First-principles data

SCAN run on CsKH2Cl4 (space group I422), lattice fixed to that of CsKH2Br4 finished: m_e* = 0.47 mₑ
r2SCAN+D3(BJ) run on CdSe (space group Fm-3m) finished: longitudinal wave velocity of the polycrystalline aggregate = 4.167 km/s, v_t (polycrystal) = 2.251 km/s, θ_D from the mean sound velocity = 264.5 K [measured: CdSe (P63mc): longitudinal speed of sound = 3.86 km/s (300 K), transverse speed of sound = 1.622 km/s (polycrystal, 295 K, ultrasonic pulse-echo), Debye temperature = 181 K]
r2SCAN+D3(BJ) run on CTe2 (space group P42/mnm), at 4 GPa finished: ΔV/V = -23.07 %
HSEsol run on SnGe4Se3Te2 (space group I4mm), (110) in-plane biaxial strain of +2% finished: calculated lowest direct bandgap = 0.721 eV
hybrid DFT (HSE06) run on Ni2Ir4GaAl (space group P4/mmm) finished: calculated electronic band gap = 0.00 eV
DFT (r2SCAN) run on Pd3Si4 (space group R-3m), (0001) in-plane biaxial strain of +1.2% finished: cell volume per atom = 16.0 A^3/atom
MACE-MPA-0 (machine-learned potential) run on CoNi2Rh3Al6 (space group Pm) finished: formation energy per atom = -0.86 eV per atom
DFT-LDA run on Mn3Si (space group Pm-3m), lattice fixed to that of Mn3Ge finished: average DOS within approximately ±0.2 eV of the Fermi level = 1.111 states/eV per atom, Fermi velocity averaged over the Fermi surface = 2.074 10⁵ m/s, spin polarization near the Fermi level = 58.44 %, maximum local spin moment = 1.485 μB [measured: unstrained Mn3Si (Fm-3m): ordered moment = 1.72 μB (single crystal, for Mn, single-crystal neutron diffraction)]
HSE06+D3 run on PdTe2Br6 (space group P-1) (remark: doubtful: it relaxed to a cell whose proportions differ from the given one's by over 8%) finished: calculated electronic band gap = 2.13 eV
hybrid DFT (HSE06) run on ordered Cd0.8Hg0.2Se (space group I-4) finished: calculated electronic band gap = 1.14 eV
DFT (r2SCAN) run on MgSnP2O8 (space group C2/m), (010) in-plane biaxial strain of +0.5% finished: energy difference ΔE with respect to the unstrained lattice = 0.108 meV per atom, mean biaxial stress (tension positive) = 0.748 GPa
hybrid DFT (HSE06) run on MgTi2O4 (space group Cmcm) finished: calculated electronic band gap = 0.00 eV
hybrid DFT (HSE06) run on Ga3Al2P4As (space group R3m) finished: a-axis lattice constant = 3.895 Å, c-axis length = 47.69 Å, density = 3.672 g cm⁻³, mean nearest-neighbour (NN) spacing = 2.374 Å, distance from gallium to the closest atom in its first coordination shell = 2.368 Å, longest Ga–neighbour distance in the first coordination sphere = 2.453 Å
DFT (r2SCAN) run on CaB2O4 (space group I4/m) finished: m_e* = 1.30 mₑ
DFT (r2SCAN) run on Nb2V3Fe (space group R-3m), (0001) in-plane biaxial strain of +0.8% finished: cell volume per atom = 14.6 A^3/atom
r2SCAN+rVV10 run on W3SSe5 (space group Cm) finished: average DOS within approximately ±0.2 eV of the Fermi level = 0.342 states/eV per atom
r2SCAN+D4 run on GaAl4As2Sb3 (space group I-4m2), (001) in-plane biaxial strain of -1.5% finished: m_e* = 0.20 mₑ
DFT (PBEsol) run on HfW2VO8 (space group C222), lattice fixed to that of HfTi2VO8 finished: average DOS within approximately ±0.4 eV of the Fermi level = 0.631 states/eV per atom, spin polarization near the Fermi level = 18.49 %, maximum local spin moment = 1.968 μB
DFT (r2SCAN) run on Hf3Ge2 (space group P4/mbm), P = 7.5 GPa finished: average DOS within approximately ±0.2 eV of the Fermi level = 0.603 states/eV per atom
DFT (r2SCAN) run on Mn3Pb (space group P6_3/mmc), P = 2 GPa finished: average DOS within approximately ±0.2 eV of the Fermi level = 0.725 states/eV per atom, spin polarization near the Fermi level = -55.89 %, G_VRH = 43.17 GPa, polycrystalline Young's modulus (Hill) = 105.5 GPa, elastic stiffness constant C11 = 105.8 GPa, elastic stiffness constant C12 = 30.82 GPa
LAK run on P13C2 (space group R-3m) finished: cell volume per atom = 19.9 A^3/atom
DFT-LDA run on Co4Fe3Ni (space group P-4m2), P = 6 GPa (remark: doubtful) finished: cell volume per atom = 9.6 A^3/atom
AM05 run on ordered Cd0.75Hg0.25S (space group R3m), +3% (11-20) biaxial strain, out-of-plane dimension fixed finished: energy difference ΔE with respect to the unstrained lattice = 19.37 meV per atom, mean biaxial stress (tension positive) = 3.909 GPa
DFT (r2SCAN) run on YAgSe2 (space group C2/m), (100) in-plane biaxial strain of -3% finished: m_e* = 0.66 mₑ